Experiment gives CoFe (Pm-3m) a volume of 11.66 Å³/atom (diffraction). PBEsol gives B2 CoFe (Pm-3m) a mean atomic volume of 11 Å^3/atom.